We ran r2SCAN on tetradymite-type Sb2Te2Se (space group R-3m) and found that its calculated smallest direct gap is 0.35 eV. Measurements on it find a band gap of 0.34 eV (296 K, optical transmission).
When Sr2Si5N8 (space group #31) (using the r²SCAN-relaxed structure) is calculated with r2SCAN0, the calculated smallest direct gap is 5.51 eV. When it is measured, the optical gap is 4.4 eV (approximate, reflection spectrum).
We ran G₀W₀@r2SCAN on olivine ZnTm2S4 (using the r²SCAN-relaxed structure) (remark: 4f levels left out) and found that its calculated smallest direct gap is 4.06 eV. Measurements on ZnTm2S4 (Pnma) find a band gap of 3.6 eV (olivine type).
When CsScSe2O6 (space group #62) is calculated with r2SCANh, the calculated smallest direct gap is 5.67 eV. When it is measured, the optical gap is 5.2 eV (298 K, UV-vis diffuse reflectance).
We ran r2SCANh on Tl2CeP2S7 (space group P21/c) (on the r2SCAN+rVV10 structure) and found that its calculated smallest direct gap is 2.69 eV.
We ran B3LYP on La3CuO2S3 (space group Pnma) and found that its calculated smallest direct gap is 2.41 eV.
When Pb2RbBr5 (space group #140) (structure relaxed with r2SCAN+rVV10) is calculated with DD-r2SCANH with spin-orbit coupling, the calculated smallest direct gap is 4.11 eV. Experimentally, Pb2RbBr5 (I4/mcm) has an optical gap of 3.47 eV (polarized optical absorption edge).
We ran B3LYP on Na5Al3F14 (space group P4/mnc) and found that its calculated smallest direct gap is 9.14 eV.
We ran HSE06 with spin-orbit coupling on chalcopyrite zinc germanium arsenide (space group #122) (using the r²SCAN-relaxed structure) and found that its calculated smallest direct gap is 0.95 eV. Experiment gives it a band gap of 1.15 eV (chalcopyrite, at Γ).
We ran HSE06+D3 on antifluorite sodium selenide (space group #225) and found that its calculated smallest direct gap is 3.24 eV.
We ran r2SCANh on B1 lithium hydride and found that its calculated smallest direct gap is 4.21 eV.
We ran revTPSS on alpha-V2O5 (space group Pmmn) and found that its calculated smallest direct gap is 2.19 eV. Experiment gives it a smallest direct gap of 2.3 eV (powder, diffuse reflectance).